Cu₂WP₂Cl₂ (Fmm2, orthorhombic) by SevenNet-0+D3(BJ) (machine-learned potential) (remark: without LO-TO splitting) → highest optical phonon frequency at Γ 528 cm-1
silver gallium oxide (P3m1, trigonal) by MACE-MPA-0 (machine-learned potential) (remark: without LO-TO splitting) → highest optical phonon frequency at Γ 713 cm-1; vs observed: AgGaO2 (3-layer polytype, R-3m): highest zone-centre phonon = 674 cm⁻¹ (powder, Raman)
CoAgCu₂ (P6̄m2, hexagonal) by MACE-MPA-0 (machine-learned potential) (remark: without LO-TO splitting) → highest optical phonon frequency at Γ 222 cm-1
ordered AlP₀.₈As₀.₂ (R3m, rhombohedral) by PET-OMAD-S+D3(BJ) (machine-learned potential) (remark: without LO-TO splitting) → highest optical phonon frequency at Γ 473 cm-1
NbMoReS₆ (Cm, monoclinic) by PET-MAD-S 1.6+D3(BJ) (machine-learned potential) (remark: without LO-TO splitting) → highest optical phonon frequency at Γ 415 cm-1
IrPtSi₂ (P2₁/m, monoclinic) by SevenNet-0 (machine-learned potential) (remark: without LO-TO splitting) → highest optical phonon frequency at Γ 322 cm-1
ordered NbAs₀.₅P₀.₅ (Imm2, orthorhombic) by PET-OMat-S (machine-learned potential) (remark: without LO-TO splitting) → highest optical phonon frequency at Γ 358 cm-1
BaCu₂PAs (I4mm, tetragonal) by PET-MAD-S 1.6 (machine-learned potential) (remark: without LO-TO splitting) → highest optical phonon frequency at Γ 272 cm-1
Ga₂AlPAs₂ (Imm2, orthorhombic) by PBE (remark: without LO-TO splitting) → highest optical phonon frequency at Γ 401 cm-1
Al₃PAs₂ (P3m1, trigonal) by PBE (remark: without LO-TO splitting) → highest optical phonon frequency at Γ 419 cm-1
ordered PbS₀.₅Se₀.₅ (Pmn2₁, orthorhombic) by MACE-MPA-0 (machine-learned potential) (remark: without LO-TO splitting) → highest optical phonon frequency at Γ 203 cm-1
HfWN2 (P-6m2) by PBE (remark: without LO-TO splitting) → highest optical phonon frequency at Γ 574 cm-1
ordered InSe₀.₅S₀.₅ (R3m, rhombohedral) by MACE-MPA-0+D3(BJ) (machine-learned potential) (remark: without LO-TO splitting) → highest optical phonon frequency at Γ 275 cm-1
ordered Mg₀.₅Zn₀.₅Se (P3m1, trigonal) by PBE (remark: without LO-TO splitting) → highest optical phonon frequency at Γ 312 cm-1
Ti₂Pt₂GeSi (R3m, rhombohedral) by PET-MAD-S 1.6 (machine-learned potential) (remark: without LO-TO splitting) → highest optical phonon frequency at Γ 329 cm-1
PtPdGe₂ (Pmc2₁, orthorhombic) by PET-OMAD-S (machine-learned potential) (remark: without LO-TO splitting) → highest optical phonon frequency at Γ 241 cm-1
MgZn₂S₂Se (P3m1, trigonal) by PBE (remark: without LO-TO splitting) → highest optical phonon frequency at Γ 364 cm-1
Co2PdNi2 (I4mm) by MACE-MPA-0 (machine-learned potential) (remark: without LO-TO splitting) → highest optical phonon frequency at Γ 236 cm-1
ordered GaTe₀.₅Se₀.₅ (P3m1, trigonal) by PBE+D3(BJ) (remark: without LO-TO splitting) → highest optical phonon frequency at Γ 294 cm-1
ThNi (Pnma, orthorhombic) by PET-OMat-S (machine-learned potential) (remark: without LO-TO splitting) → highest optical phonon frequency at Γ 166 cm-1
ScNbC2 (R-3m) by PBEsol (remark: without LO-TO splitting) → highest optical phonon frequency at Γ 696 cm-1
Be₂Co₄GaGe (R3̄m, rhombohedral) by PET-OMat-S (machine-learned potential) (remark: without LO-TO splitting) → highest optical phonon frequency at Γ 393 cm-1
FePtNi₂ (Pmmm, orthorhombic) by PET-OMat-S (machine-learned potential) (remark: without LO-TO splitting) → highest optical phonon frequency at Γ 244 cm-1
In4P2AsSb (Cm) by PBE (remark: without LO-TO splitting) → highest optical phonon frequency at Γ 302 cm-1
ordered In₀.₇₅Ga₀.₂₅Se (P2₁/m, monoclinic) by PET-OMat-S+D3(BJ) (machine-learned potential) (remark: without LO-TO splitting) → highest optical phonon frequency at Γ 251 cm-1
InGaSeTe (Cm, monoclinic) by PET-OMAD-S+D3(BJ) (machine-learned potential) (remark: doubtful: it relaxed to a cell whose proportions differ from the given one's by over 8%; without LO-TO splitting) → highest optical phonon frequency at Γ 234 cm-1
MnFe2Co2 (C2/m) by MEAM (force field) (remark: without LO-TO splitting) → highest optical phonon frequency at Γ 287 cm-1
HfZrAs4 (Pmn21) by PET-OMat-S (machine-learned potential) (remark: without LO-TO splitting) → highest optical phonon frequency at Γ 258 cm-1
PdNiSi₂ (P2₁/m, monoclinic) by PBEsol (remark: without LO-TO splitting) → highest optical phonon frequency at Γ 394 cm-1
Ni2GeSi (Pmc21) by MACE-MPA-0 (machine-learned potential) (remark: without LO-TO splitting) → highest optical phonon frequency at Γ 342 cm-1
CsKH₂F₄ (I422, tetragonal) by PBEsol (remark: without LO-TO splitting) → highest optical phonon frequency at Γ 1634 cm-1
CoCu (Pmmn, orthorhombic) by PET-OMat-S (machine-learned potential) (remark: without LO-TO splitting) → highest optical phonon frequency at Γ 266 cm-1